{"compound": "Cd5 Hg1 Se6", "space_group": "P3m1, no. 156", "method": "PBE", "calculated direct band gap [eV]": 0.231}
{"compound": "Cd2 Mn1 O4 Zn1", "space_group": "P3m1, no. 156", "system": "same cell size and shape as MgCd2ZnO4", "method": "PW91", "total magnetic moment per atom [μB/atom]": 0.6}
{"compound": "O2 Sn1", "space_group": "P3121, no. 152", "method": "LDA", "volume per atom [Å^3/atom]": 15, "experiment": "O2 Sn1 (P42/mnm): volume 11.91 Å³/atom (diffraction)"}
{"compound": "Ba1 F2 Hf1 O2", "space_group": "R3m, no. 160", "method": "PBE", "volume per atom [Å^3/atom]": 15}
{"compound": "rock-salt TmAs", "space_group": "Fm-3m", "method": "r²SCAN", "calculated E_gap [eV]": 0.0}
{"compound": "ordered Ba0.5Sr0.5TiO3", "space_group": "I4mm, no. 107", "system": "biaxial ε∥ = +2.4%, (001) plane", "method": "rigid-ion Morse (force field)", "volume per atom [Å^3/atom]": 13}
{"compound": "Au4 Cu3 Pd1 Sn4", "space_group": "C2/m, no. 12", "system": "P = 3 GPa", "method": "r²SCAN", "volume per atom [Å^3/atom]": 18}
{"compound": "Mo3 N2", "space_group": "R3m, no. 160", "method": "r2SCAN+rVV10", "D(E) averaged from about 0.2 eV below to about 0.2 eV above EF [states/eV per atom]": 0.539}